Crystal, Symmetry, System, Functional, Remark, Mean atomic volume [Å3/atom], measured
ordered Hf₀.₂₅Zr₀.₇₅N, C2/m, -, vdW-DF2, -, 12.7, -
ZrTa₃Pt₂Ge₄, Cm, under uniaxial strain of -1% in the [001] direction, PET-OMAD-S (machine-learned potential), -, 16.5, -
PbSn₄Se₅, I4/m, -, PBEsol, -, 26.8, -
Hf₂CoSi₂, C2/m, +3% biaxial strain parallel to (001), r2SCAN, -, 16.0, -
CdAg₃, C2/m, -, r2SCAN, -, 18.0, -
gold, Fm3̄m, under uniaxial strain of +1.2% in the [110] direction, PBEsol, -, 17.0, unstrained Au (Fm-3m): volume = 16.96 Å³/atom (diffraction)
carbon diselenide, P4₂/mnm, starting from the P42/mnm structure, rVV10, -, 29.5, -
CoPdNi, Imm2, -1.6% biaxial strain in the (001) plane, EAM (force field), -, 12.3, -
TiMn₂Fe₅, I4/mmm, -, PBEsol, doubtful: it relaxed to a cell whose proportions differ from the given one's by over 8%, 10.9, -
IrCu₁₂Ga₃, P4/mmm, -, SevenNet-0 (machine-learned potential), -, 12.6, -
Ge₃Si₂C, P3m1, -1% biaxial strain parallel to (101̄0), r2SCAN, -, 17.9, -
HfVSe₄, P2₁/m, alternating spin-up and spin-down (010) planes, rev-vdW-DF2, -, 22.2, -
TiNb2AlC2, P63/mmc, -, PET-OMAD-S (machine-learned potential), -, 12.9, -
HoCo₃Cu₂, P6/mmm, -, MACE-MPA-0 (machine-learned potential), -, 14.0, -
MoPd4Ag, Pmmm, -, optPBE-vdW, -, 15.8, -
Ga₃Se₂S, P3m1, at 4 GPa, HSE06+D3, -, 21.5, -
BaAgBr₆, C2/m, -, PBEsol, -, 30.4, -
Ba₄As₂O, I4mm, -, r2SCAN, -, 33.0, -
15R-carborundum, -, -, MEAM (force field), -, 10.4, SiC (P3m1): volume = 10.34 Å³/atom (diffraction)
ZnFe2O4, I41/amd, -, PBEsol, doubtful, 10.4, ZnFe2O4 (Fd-3m): volume = 10.74 Å³/atom (diffraction)
ZrTaMo₂S₈, Pmm2, -, GFN1-xTB (tight binding), doubtful: it relaxed to a cell whose proportions differ from the given one's by over 8%, 18.2, -
NbAuMg, P6₃/mmc, -, SCAN, -, 17.1, -
In₆GaP₂Sb₅, R3m, at 3 GPa, PET-OMat-S (machine-learned potential), -, 30.7, -
In₃AlN₃As, P3m1, -, PBEsol, -, 16.7, -